Simulation summary

formula & space group & system & functional & remark & net magnetization [Bohr magnetons per atom] & experiment \\
\hline
MnFe₃Ge₄ & R3, No. 146 & - & DFT (r2SCAN) & - & 0.90 & - \\
Mn₃WO₆ & R3̄, No. 148 & under uniaxial strain of -1.5% in the [112̄0] direction & LDA+U+SOC & not the ground state & 1.50 & - \\
MnSb & Cmcm, No. 63 & - & HSEsol & - & 1.83 & MnSb (P63/mmc): saturation moment per atom 1.75 μB \\
VIrCoNi & Pmmm & - & DFT-PBEsol & - & 0.18 & - \\
UPtP₂ & P4/nmm, No. 129 & - & hybrid DFT (HSE06) & - & 0.46 & - \\
Y₄Co₃Zn & Pmm2, No. 25 & under biaxial strain of +0.5% in the (010) plane & DFT-PBEsol & - & 0.15 & - \\
LiAgVF6 & P312 & - & DFT (r2SCAN) & - & 0.11 & - \\
RbCrSe2O8 & P-3 & on the lattice of RbCrS2O8 & LC-ωPBE & - & 0.25 & - \\
SrBiFeSnO₆ & R3, No. 146 & - & DFT-PBEsol & not the ground state & 0.50 & - \\
NaVS₂ & R3m, No. 160 & under uniaxial strain of -1% in the [112̄0] direction & DFT (r2SCAN) & not the ground state & 0.50 & - \\
VFeGaC & P3̄m1, No. 164 & - & DFT (LDA) & - & 0.32 & - \\
Fe₂Ir₄Pt₃ & C2/m, No. 12 & cell parameters taken from Fe₂Ir₄Ni₃ & DFT (r2SCAN) & - & 0.68 & - \\